Calculated properties

DFT (r2SCAN) predicts that δ-WN (P-6m2) (+1.5% uniaxial strain along [0001]) has an a of 2.839 Å, a c of 2.931 Å, a mass density of 16.06 g/cm3, a mean NN distance of 2.199 Å, a shortest W–X distance (X in the first shell) of 2.199 Å and a maximum distance from W to its first-shell neighbors of 2.199 Å. When WN (hexagonal, WC type (Bh), P-6m2) is measured, a = 2.893, c = 2.826 Å (possibly oxygen-containing). When unstrained WN (hexagonal, P-6m2) is measured, the density is 15940 kg/m³.

DFT (r2SCAN) predicts that Mn2Pd3Fe3 (Pmmm) (-0.8% biaxial strain in the (001) plane) (remark: not the ground state) has an a of 3.480 Å, a b-axis lattice constant of 3.909 Å, a c of 8.224 Å, a mass density of 8.856 g/cm3, a mean NN distance of 2.617 Å and a shortest Fe–X distance (X in the first shell) of 2.617 Å.

hybrid DFT (HSE06) gives β-iron disilicide an a of 9.779 Å, a b-axis lattice constant of 7.651 Å, a c of 7.728 Å, a mass density of 5.148 g/cm3, a mean NN distance of 2.295 Å and a shortest Fe–X distance (X in the first shell) of 2.293 Å. When FeSi2 (Cmce) is measured, a = 9.879, b = 7.801, c = 7.837 Å (polycrystal, 295 K, powder X-ray diffraction, on the paper's own axes) and the density is 4.75 g/cm³ (pycnometry).

DFT (r2SCAN) predicts that PdPt2Ta (Pmmn) has an a of 4.577 Å, a b-axis lattice constant of 5.560 Å, a c of 4.869 Å, a mass density of 18.16 g/cm3 and a mean NN distance of 2.768 Å.

DFT-PBEsol predicts that PtFeCaSi2 (I-4m2) has an a of 3.984 Å, a c of 9.960 Å, a mass density of 7.292 g/cm3 and a mean NN distance of 2.496 Å.

DFT (r2SCAN) gives AlGaPSb (P3m1) an a of 4.101 Å, a c of 6.790 Å, a mass density of 4.188 g/cm3, a mean NN distance of 2.453 Å, a shortest Ga–X distance (X in the first shell) of 2.474 Å and a maximum distance from Ga to its first-shell neighbors of 2.649 Å.

hybrid DFT (HSE06) predicts that Al4Ga3InN8 (P3m1) (+2.25% uniaxial strain along [0001]) has an a of 3.167 Å, a c of 21.19 Å, a mass density of 4.907 g/cm3, a mean NN distance of 1.928 Å, a shortest Al–X distance (X in the first shell) of 1.888 Å and a maximum distance from Al to its first-shell neighbors of 1.926 Å.

r²SCAN+D3(BJ) predicts that C3H6N8 (P-1) (at 2 GPa) has an a of 6.004 Å, a mass density of 1.945 g/cm3, a mean NN distance of 1.165 Å, a shortest N–X distance (X in the first shell) of 1.013 Å, a maximum distance from N to its first-shell neighbors of 1.418 Å and a ΔV/V0 of -7.058 %.

DFT (r2SCAN) gives In6N3PAs2 (P3m1) (P3m1 order with 0% unlike pairs) an a of 3.901 Å, a c of 19.16 Å, a mass density of 5.996 g/cm3 and a mean NN distance of 2.323 Å.

DFT (r2SCAN) gives In6Ti6P2N (C2/m) an a of 5.762 Å, a b-axis lattice constant of 9.965 Å, a c of 10.11 Å, a mass density of 6.127 g/cm3, a mean NN distance of 2.438 Å and an angle β between the conventional lattice vectors a and c of 100.9 degrees.

r²SCAN+D3(BJ) gives C6Br3F3 (C2/c) (remark: doubtful) an a of 10.07 Å and a c of 7.065 Å.

DFT (r2SCAN) gives SnPbS2 (P4/mmm) an a of 4.172 Å, a c of 5.894 Å, a mass density of 6.313 g/cm3 and a mean NN distance of 2.947 Å. As measured, SnPbS2 (teallite, GeS type, Pnma) has a density of 6.501 g/cm³ (298 K, X-ray diffraction).